Simulation summary

| Formula | Space group | System | Functional | Remark | Result | measured |
|---|---|---|---|---|---|---|
| GeSi2O6 | C222 | +0.5% uniaxial strain along [001] | r2SCAN | - | V/N 14.5 A^3/atom | - |
| B1 ScN | - | biaxial ε_∥ = +2%, (111) plane | PBE | - | cell length a 4.566 Å; density 4.116 g/cm^3; average nearest-neighbor distance 2.283 Å; minimum first-shell coordination distance d_min of N 2.283 Å; longest N bond length in the first coordination shell 2.283 Å; strain along the (111) plane normal -0.829 % | unstrained ScN (Fm-3m): a = 4.44 Å (diffraction); unstrained ScN (cubic, Fm-3m): density 4.21 g/cm³ (theoretical (fully dense) density) |
| ordered W0.5Mo0.5O2 | Cmmm | 8 GPa | PBEsol | - | V/N 10.6 A^3/atom | - |
| AgLiSb2F12 | R-3m | 2.5 GPa | HSE06@PBE | - | calculated band gap E_g 3.70 eV | - |
| beta-Ti | - | - | PBE | - | V/N 17.2 A^3/atom | volume 17.68 Å³/atom (298 K, diffraction) |
| HfTaSi4 | F222 | - | PET-OMat-S (machine-learned potential) | - | bulk modulus K 160 GPa | - |
| Hf2W3N5 | P-6m2 | - | PBE | - | calculated band gap E_g 0.00 eV | - |
| Pb2SnSe2Te | I4/mmm | - | MACE-MPA-0 (machine-learned potential) | - | V/N 31.0 A^3/atom | - |
| cubic ReO3 | Pm-3m | - | LAK | - | near-Fermi-level density of states (DOS, window half-width ≈ 0.2 eV) 0.227 states/eV per atom; average Fermi velocity 8.489 10⁵ m/s | - |
| Y2Sc5InN8 | Cmmm | +2.25% shear strain between [010] and [001] | HSE06 | - | calculated band gap E_g 1.45 eV | - |
| rock-salt ZrN | Fm-3m | - | CHGNet 0.3.0 (machine-learned potential) | - | V/N 12.3 A^3/atom | volume 11.99 Å³/atom (diffraction) |
| AlSb | I-4m2 | - | r2SCAN | - | density 5.311 g/cm^3; average nearest-neighbor distance 2.822 Å; cell length a 5.416 Å; unit-cell edge length c 3.171 Å; minimum pair distance r_min around Al sites 2.822 Å | AlSb (F-43m): density 4218 kg/m³ (298 K) |
| C40 VSi2 | P6_422 | - | rev-vdW-DF2 | - | near-Fermi-level density of states (DOS, window half-width ≈ 0.2 eV) 0.582 states/eV per atom | - |
| In2O3 | C2/m | - | HSE06@PBE | - | calculated band gap E_g 2.19 eV | In2O3 (Ia-3): optical gap 3.7 eV |
| La2ScAlO6 | R-3 | - | LDA | doubtful: it includes the strain energy of another functional's geometry | E_form -3.80 eV per atom | - |
| Nb2CoNiSi2 | R-3m | - | SevenNet-l3i5 (machine-learned potential) | - | bulk modulus K 173 GPa | - |
| ordered Ge0.2Si0.8C | R3m | with the lattice vectors of SnSi4C5 | GFN1-xTB (tight binding) | - | hole effective mass (harmonic mean over directions) 0.869 m0 | - |
| ordered W0.5Mo0.5Ru3 | P-6m2 | - | MACE-MPA-0 (machine-learned potential) | - | G_H 161.8 GPa; Young's modulus (Voigt–Reuss–Hill average) 416.0 GPa; second-order elastic constant C11 539.3 GPa; second-order elastic constant C12 186.0 GPa; second-order elastic constant C13 212.1 GPa; second-order elastic constant C33 620.2 GPa | - |
| In2Ga2Se3Te | P3m1 | - | PET-OMat-S+D3(BJ) (machine-learned potential) | - | E_form -0.42 eV per atom | - |
| ordered Zr0.5Ti0.5C | Pmmn | - | TPSS | doubtful: it includes the strain energy of another functional's geometry | E_form -0.95 eV per atom | - |
| PbSn | R-3m | biaxial ε_∥ = -1.5%, (10-10) plane | PBE | - | strain along the (10-10) plane normal 3.267 % | - |
| LiAg3Cl4 | C2/m | biaxial ε_∥ = +3%, (001) plane | PBE | - | longest Li bond length in the first coordination shell 2.729 Å; strain along the (001) plane normal -3.582 % | - |
| willemite-II Si3N4 | - | - | MACE-MPA-0 (machine-learned potential) | without LO-TO splitting | highest-frequency Γ mode without LO–TO splitting 919 cm^-1 | Si3N4 (beta, P63/m): highest zone-centre phonon 1045 cm⁻¹ (ceramic, 300 K, micro-Raman) |
| RuNiAl2 | P4/mmm | - | PBEsol | without LO-TO splitting | highest-frequency Γ mode without LO–TO splitting 386 cm^-1 | - |
| Sc2Ge2Te5 | P-3m1 | - | LDA | - | electron band mass 0.49 m0 | - |
| OsGe | P2_13 | biaxial ε_∥ = +0.8%, (111) plane | PBE | - | V/N 15.3 A^3/atom | - |
| Cs2TiF6 | P-3m1 | - | PBEsol | - | E_form -3.31 eV per atom | - |
| NiFe | Pm-3m | - | LDA (VWN) | doubtful: it includes the strain energy of another functional's geometry | E − E(R-3m) 78.41 meV per atom | - |
| YGaAlN3 | P3m1 | - | PBE | - | V/N 11.0 A^3/atom | - |
| Ga3AlO6 | R3 | +1.5% uniaxial strain along [0001], other dimensions held | PBEsol | - | calculated minimum vertical band gap 3.307 eV | Al0.5Ga1.5O3 (alloy, monoclinic beta, C2/m): band gap 5.15 eV (film, XPS energy loss onset) |
| CoAg | R-3m | 6 GPa | PBEsol | - | magnetic moment per atom 0.86 μB per atom | - |
| Tl2SiF6 | Fm-3m | - | PBEsol | - | static dielectric constant 14.9 | - |